Computed values

At the r²SCAN level, Pb1 S4 Sn2 Zn1 (Cm) (under biaxial strain of -1.5% in the (100) plane) shows a static dielectric constant of 22.5.

At the r²SCAN level, Cs5CuO2Te (P4/mmm) (remark: doubtful) shows a static dielectric constant of 10.2.

According to GGA-PBEsol, Cd3 Se1 Te3 Zn1 (Pmm2) (remark: doubtful) has a static dielectric constant of 12.1.

According to GGA-PBEsol, Se1 Te2 Zn3 (I-4m2) (remark: doubtful) has a static dielectric constant of 11.5.

According to r²SCAN, Cu2 Hf1 S4 Zn1 (I-42m) (under biaxial strain of +1.6% in the (001) plane) has a static dielectric constant of 10.2.

According to GGA-PBEsol, Cd2 Se3 Zn1 (Cc) (remark: doubtful) has a static dielectric constant of 11.3.

At the GGA-PBEsol level, Al1 Ga1 O8 V2 (C2/m) shows a static dielectric constant of 10.2.

According to GGA-PBEsol, Al2 As1 Sb1 (Pmn21) (remark: doubtful) has a static dielectric constant of 12.7.

At the r²SCAN level, pyrite platinum dinitride (under biaxial strain of +2.4% in the (001) plane, other dimensions fixed) shows a static dielectric constant of 23.8.

According to r2SCAN+D3(BJ)-ATM, Ga1 H4 Rb1 (F-43m) (under biaxial strain of +1% in the (111) plane) has a static dielectric constant of 5.3.

At the r²SCAN level, LiAgGa2Se4 (I-42m) (on the lattice of LiAgGa2S4) shows a static dielectric constant of 9.0.

At the GGA-PBEsol level, Ga2 S1 Se2 (I41md) shows a static dielectric constant of 8.5.

At the r²SCAN level, Be1 Cd3 O4 (I-42m) (remark: doubtful) shows a static dielectric constant of 10.9.

According to GGA-PBEsol, yttrium monoaluminate (P63cm) has a static dielectric constant of 11.9. In the lab, YAlO3 (Pnma) shows a static permittivity of 15.7 (at microwave frequency).

At the r²SCAN level, Br1 Cs1 H1 O1 Rb1 (Cm) (remark: doubtful: the cells may differ in a second way, such as a distortion that only some of them made, so their differences needn't come from the stated change) shows a static dielectric constant of 8.0.

According to GGA-PBEsol, Be1 Mg1 S4 Zn2 (R3m) has a static dielectric constant of 8.4.

According to r2SCAN+D4, 2H-gallium(III) phosphide has a static dielectric constant of 11.0. When GaP (zincblende, F-43m) is measured, the static permittivity is 11.1 (300 K).

At the r²SCAN level, potassium hexafluoroarsenate(V) (R-3) shows a static dielectric constant of 5.2.

At the r²SCAN level, Hf2 O6 Pb1 Sn1 (R3m) shows a static dielectric constant of 28.9.

According to r2SCAN+D3(BJ)-ATM, ilmenite-type magnesium metagermanate has a static dielectric constant of 10.1. In experiments on MgGeO3 (Pbca), the static permittivity is 6.8 (polycrystal, microwave dielectric measurement).

At the GGA-PBEsol level, Cs1 Na2 O6 Rb1 Ti2 (Amm2) shows a static dielectric constant of 11.2.

According to GGA-PBEsol, Cl1 H4 K5 (Immm) has a static dielectric constant of 9.1.

At the r2SCAN+D3(BJ) level, K2CdGeO4 (I-4) shows a static dielectric constant of 11.5.

At the GGA-PBEsol level, PbCdSSe (P3m1) shows a static dielectric constant of 20.8.